Computed values

hcp tantalum (space group P6$_{3}$/mmc, no. 194) | EAM (force field) (remark: doubtful: it relaxed to a cell whose proportions differ from the given one's by over 8%) | atomic volume 17.7 Å^3/atom [measured: Ta (P-421m): volume 18.41 Å³/atom (diffraction)]
Pt$_{2}$CoNi$_{2}$Al$_{5}$ intermetallic (space group C2/m, no. 12) | PET-OMat-S (machine-learned potential) | atomic volume 13.1 Å^3/atom